DFT results

Q: What does hybrid DFT (HSE06) give for Al3 Ga1 Lu1 Ti2 (Fmm2, orthorhombic)?
A: The density of states within about 0.4 eV of the Fermi level is 0.609 states/eV per atom, the highest zone-centre vibration of the computed cell is 379.5 cm⁻¹ and the energy of mixing from LuTi2Ga4 and LuTi2Al4 in the I4/mmm structure is -2.564 meV/atom.

Q: What does DFT (r2SCAN) give for TiAu2 (P2/m)?
A: The density of states within about 0.4 eV of the Fermi level is 0.731 states/eV per atom, the spin polarisation near the Fermi level is 30.84 %, the highest zone-centre vibration of the computed cell is 221.4 cm⁻¹ and the largest spin moment on one atom is 1.195 μB.

Q: What does DFT (r2SCAN) give for Cr1 Cu1 Se4 (P2/m, monoclinic)?
A: The density of states within about 0.4 eV of the Fermi level is 0.236 states/eV per atom, the highest zone-centre vibration of the computed cell is 279.2 cm⁻¹ and the largest spin moment on one atom is 2.926 μB.

Q: What does MS-B86bl give for Al1 Pd1 (R-3m, rhombohedral)?
A: The density of states within about 0.4 eV of the Fermi level is 0.316 states/eV per atom.

Q: What does rVV10 give for Ti4Nb4Se3S (I4mm)?
A: The density of states within about 0.4 eV of the Fermi level is 0.685 states/eV per atom, the shear modulus (Hill average) is 42.13 GPa, the Young's modulus (Hill average) is 104.8 GPa, the highest zone-centre vibration of the computed cell is 301.2 cm⁻¹, the energy of mixing from TiNbSe and TiNbS in the P4/nmm structure is 2.627 meV/atom and the Poisson's ratio (Hill average) is 0.244.

Q: What does PBEsol+SOC give for L10 PtPd (lattice parameters set to MnPd values)?
A: The density of states within about 0.4 eV of the Fermi level is 1.112 states/eV per atom.

Q: What does PBEsol+D3(BJ) give for Ag1 Al1 Se2 (Pmn21, orthorhombic)?
A: The density of states within about 0.4 eV of the Fermi level is 0.051 states/eV per atom.

Q: What does HISS give for As2 Bi3 La6 Sb1 (C2/m, monoclinic) (at 6 GPa)?
A: The density of states within about 0.4 eV of the Fermi level is 0.098 states/eV per atom.

Q: What does DFT (PBEsol) give for Ir3Co2 (I4/mmm)?
A: The density of states within about 0.4 eV of the Fermi level is 1.276 states/eV per atom, the spin polarisation near the Fermi level is -3.34 %, the highest zone-centre vibration of the computed cell is 268.2 cm⁻¹ and the largest spin moment on one atom is 0.954 μB.

Q: What does MS-B86bl give for TiNi2Si2 (Fmmm)?
A: The density of states within about 0.4 eV of the Fermi level is 0.663 states/eV per atom.

Q: What does r²SCAN+SOC give for Al1 As2 Ga2 Sb1 (C222, orthorhombic)?
A: The density of states within about 0.4 eV of the Fermi level is 0.327 states/eV per atom.

Task: estimate the r²SCAN+D3(BJ) result for Ca1 Mo2 O4 (Cmcm, orthorhombic).
Answer: density of states within about 0.4 eV of the Fermi level 0.277 states/eV per atom

Task: estimate the r²SCAN+D3(BJ) result for Nb1 S2 Se2 Sn1 (P-1, triclinic).
Answer: density of states within about 0.4 eV of the Fermi level 0.344 states/eV per atom and highest zone-centre vibration of the computed cell 306.9 cm⁻¹

Q: What does BEEF-vdW give for Ir2 Ta1 (P2/m, monoclinic)?
A: The density of states within about 0.4 eV of the Fermi level is 0.525 states/eV per atom.

Task: estimate the DFT (PBEsol) result for ordered AuTe0.5S0.5 (Cmc21, orthorhombic).
Answer: density of states within about 0.4 eV of the Fermi level 0.223 states/eV per atom

Task: estimate the DFT (PBEsol) result for Hf1 S1 (P63/mmc, hexagonal).
Answer: density of states within about 0.4 eV of the Fermi level 0.325 states/eV per atom

Q: What does WC give for Sn4Ge7Si (P3m1) (-2% biaxial strain in the (0001) plane)?
A: The density of states within about 0.4 eV of the Fermi level is 0.174 states/eV per atom.

Task: estimate the DFT (PBEsol) result for Mo2 Ni1 Pt1 Ti8 (I4/mmm, tetragonal) (+0.75% (100) biaxial strain).
Answer: density of states within about 0.4 eV of the Fermi level 1.286 states/eV per atom, energy relative to the unstrained cell 1.099 meV/atom and mean in-plane stress, positive in tension 1.474 GPa

Q: What does MS-PBEl give for SnGe2Sb2Te6 (R3m)?
A: The density of states within about 0.4 eV of the Fermi level is 0.250 states/eV per atom.

Q: What does WC give for Mo3 V1 (Immm, orthorhombic)?
A: The density of states within about 0.4 eV of the Fermi level is 0.563 states/eV per atom.

Task: estimate the optB86b-vdW result for Al3 Nb1 Rh2 (P4/mmm, tetragonal).
Answer: density of states within about 0.4 eV of the Fermi level 0.388 states/eV per atom

Task: estimate the DFT (PBEsol) result for Nb1 Pd8 V3 (C2/m, monoclinic).
Answer: density of states within about 0.4 eV of the Fermi level 0.789 states/eV per atom

Task: estimate the mBEEF result for N3 V2 Zr1 (P4/nmm, tetragonal) (lattice parameters set to ZrTi2N3 values).
Answer: density of states within about 0.4 eV of the Fermi level 0.737 states/eV per atom

Q: What does r²SCAN+SOC give for Au1 In2 Ti1 (P4/mmm, tetragonal)?
A: The density of states within about 0.4 eV of the Fermi level is 0.525 states/eV per atom.

Task: estimate the hybrid DFT (HSE06) result for Ir3 Mn1 (P4/mmm, tetragonal) (remark: not the ground state).
Answer: density of states within about 0.4 eV of the Fermi level 0.713 states/eV per atom and largest spin moment on one atom 3.993 μB

Task: estimate the TM result for Al3 Ga1 La1 (Fmm2, orthorhombic).
Answer: density of states within about 0.4 eV of the Fermi level 0.461 states/eV per atom

Q: What does DFT (r2SCAN) give for N3 Ta2 Zr1 (Ima2, orthorhombic) (lattice parameters set to Ta2NbN3 values)?
A: The density of states within about 0.4 eV of the Fermi level is 0.235 states/eV per atom.

Task: estimate the DFT (r2SCAN) result for Al1 C2 Nb2 Ti1 (P3m1, trigonal).
Answer: density of states within about 0.4 eV of the Fermi level 0.333 states/eV per atom

Task: estimate the SCAN+rVV10 result for Hg1 Pb3 Sn2 Te6 (C2/m, monoclinic).
Answer: density of states within about 0.4 eV of the Fermi level 0.283 states/eV per atom

Q: What does WC give for Ta (Im-3m)?
A: The density of states within about 0.4 eV of the Fermi level is 1.359 states/eV per atom, the Drude plasma energy (mean over directions) is 8.912 eV and the resistivity times mean free path, ρλ (mean over directions) is 4.190 10⁻¹⁶ Ω m².
When it is measured, the plasma energy is 7.2 eV (295 K, Drude fit).

Task: estimate the DFT (PBEsol) result for Mo2 Si8 Ta1 W1 (Pmmm, orthorhombic).
Answer: density of states within about 0.4 eV of the Fermi level 0.217 states/eV per atom, shear modulus (Hill average) 172.7 GPa, Young's modulus (Hill average) 408.6 GPa, Poisson's ratio (Hill average) 0.183, longitudinal speed of sound in a polycrystal 7.473 km/s and transverse speed of sound in a polycrystal 4.654 km/s

Task: estimate the HISS result for Al2 Co2 Pb1 Si1 (Imma, orthorhombic).
Answer: density of states within about 0.4 eV of the Fermi level 0.202 states/eV per atom, spin polarisation near the Fermi level 15.09 % and largest spin moment on one atom 0.885 μB